Calculated properties

Calculations on NbVO5 [P4/nmm] with r²SCAN yield a net magnetic moment μ of 0.0 Bohr magnetons per atom.

Calculations on Li3Cu3O4 [Cmmm] with r²SCAN yield a mean atomic volume of 10 Å³ per atom.

With r²SCAN+rVV10, we obtain for triclinic AgCu₂Na₃O₆ [P1̄, No. 2] a mean atomic volume of 12 Å³ per atom.

Calculations on rhombohedral PbSnTe₂ [R3m, No. 160] with HSE yield a computed VBM–CBM gap of 0.8 eV.

With r²SCAN+rVV10, we obtain for hexagonal Te₂Ti [P6₃/mmc, No. 194] (no spin) a density ρ of 6.12 g/cm^3, a cohesive energy per atom of 4.04 eV per atom and a DOS at the Fermi level of 0.403 per eV per atom. As measured, Te2Ti (CdI2 type, P-3m1) has a density of 6.26 g/cm³ (X-ray diffraction). As measured, Te2Ti (P-3m1) has a cohesive energy of 3.84 eV per atom (heats of formation).

Calculations on monoclinic MnNi₅O₈ [C2/m, No. 12] with HSE yield an Eg (HSE06) of 1.37 eV.

With GGA-PBE, we obtain for B1 LuSe a mean atomic volume of 22 Å³ per atom. In experiments on it, the volume is 21.67 Å³/atom (diffraction).

With r²SCAN+rVV10, we obtain for triclinic (C₃H₇ON)(CH₄ON₂)₃ [P1̄, No. 2] a net magnetic moment μ of 0.0 Bohr magnetons per atom.

With r²SCAN, we obtain for hexagonal Ca₉Ni₂Sr₇ [P6̄m2, No. 187] a mean atomic volume of 44 Å³ per atom.

With r²SCAN, we obtain for orthorhombic Cr₃Li₇O₁₀ [Fddd, No. 70] a net magnetic moment μ of 0.2 Bohr magnetons per atom.

With r²SCAN+U, we obtain for LiNiO2 [C2] (remark: the crystal is unstable) a decomposition energy per O₂ released of 2.02 eV per molecule.

Calculations on GdMnC2 [Amm2] with r²SCAN yield a mean atomic volume of 13 Å³ per atom.

With HSE, we obtain for orthorhombic BaLu₂S₄ [Cmcm, No. 63] a computed VBM–CBM gap of 2.1 eV.

Calculations on monoclinic FeHfO₈Ta₂ [P2, No. 3] with GGA-PBE yield a net magnetic moment μ of 0.0 Bohr magnetons per atom.

With r²SCAN+U, with Sm³⁺ and U = 5 eV, we obtain for LiSmO2 [Pnma] (U: 5, valence: 3) an energy position of the topmost occupied 4f state from r²SCAN+U of -2.9 eV and a r2SCAN+U energy of the lowest unoccupied 4f state of 3.1 eV.

Calculations on tetragonal MgMnSn [P4/nmm, No. 129] with r²SCAN yield a heat of formation of -0.2 eV per atom.

With r²SCAN+rVV10, we obtain for monoclinic Cs₂Se₄Si [C2/m, No. 12] a density ρ of 4.14 g/cm^3, an energy relative to the most stable decomposition products of -26 meV per atom and a cohesive energy per atom of 3.50 eV per atom.

With r²SCAN, we obtain for orthorhombic As₃Li₄Mn₂ [Imm2, No. 44] an energy relative to the most stable decomposition products of 8 meV per atom and a DOS at the Fermi level of 0.23 per eV per atom.

With GGA-PBE, we obtain for perovskite-type RbNbO3 [Amm2] a computed VBM–CBM gap of 2.7 eV.

With r²SCAN, we obtain for tetragonal Eu₂NO [P4/mmm, No. 123] a density ρ of 8.64 g/cm^3, a cohesive energy per atom of 5.14 eV per atom and a DOS at the Fermi level of 1.16 per eV per atom.

Calculations on LaZr2Zn6 [P6/mmm] with r²SCAN yield a density ρ of 6.91 g/cm^3, an energy relative to the most stable decomposition products of 10 meV per atom, a cohesive energy per atom of 3.05 eV per atom and a DOS at the Fermi level of 0.50 per eV per atom.

With HSE, we obtain for orthorhombic BrNZn₂ [Ima2, No. 46] a computed minimum direct band gap of 2.98 eV and a density ρ of 5.05 g/cm^3. In experiments on BrNZn2 (Pna21), the band gap is 3.28 eV.

Calculations on orthorhombic Cs₂GeI₄ [Fmm2, No. 42] with DD-r²SCANH with spin-orbit coupling yield a DD-r2SCANH minimum direct gap minus fundamental gap of 0.00 eV.

With GGA-PBE, we obtain for LuRh3B [Pm-3m] a mean atomic volume of 15 Å³ per atom. Measurements on LuRh3B (Pm-3m) find a volume of 13.99 Å³/atom (diffraction).